{"compound": "CsLaTa2O7", "space_group": "P4/mmm", "method": "HSE", "calculated least direct gap [eV]": 4.06, "calculated band gap with spin-orbit coupling [eV]": 3.83}
{"compound": "Al2Cr4O9", "space_group": "P321", "method": "HSE", "calculated least direct gap [eV]": 4.77, "density [g/cm³]": 4.87, "energy above competing phases [meV/atom]": 10}
{"compound": "stannite Cu2HgSiTe4", "space_group": "I-42m", "method": "HSEsol", "calculated least direct gap [eV]": 0.90, "density [g/cm³]": 6.61, "energy above competing phases [meV/atom]": -20, "observed": "density 6.551 g/cm³ (stannite, 300 K, X-ray)"}
{"compound": "MgMnFeH6", "space_group": "F-43m", "method": "r²SCANh", "calculated least direct gap [eV]": 3.19, "density [g/cm³]": 3.68, "energy above competing phases [meV/atom]": 7}
{"compound": "Li5InAs2Te", "space_group": "I-4m2", "method": "r²SCANh", "calculated least direct gap [eV]": 1.78, "calculated band gap with spin-orbit coupling [eV]": 1.65, "density [g/cm³]": 3.84, "energy above competing phases [meV/atom]": -20}
{"compound": "Mg2SeS", "space_group": "P-6m2", "method": "HSE", "calculated least direct gap [eV]": 3.59, "calculated band gap with spin-orbit coupling [eV]": 3.31}
{"compound": "CaNb2Se4", "space_group": "Pbcn", "method": "HSE", "calculated least direct gap [eV]": 1.25, "calculated band gap with spin-orbit coupling [eV]": 1.10}
{"compound": "rutile germanium dioxide", "method": "HSE", "calculated least direct gap [eV]": 3.74, "calculated band gap with spin-orbit coupling [eV]": 3.74, "observed": "band gap 4.68 eV (rutile, 10 K, optical absorption), band gap 4.6 eV (rutile, single crystal, spectroscopic ellipsometry)"}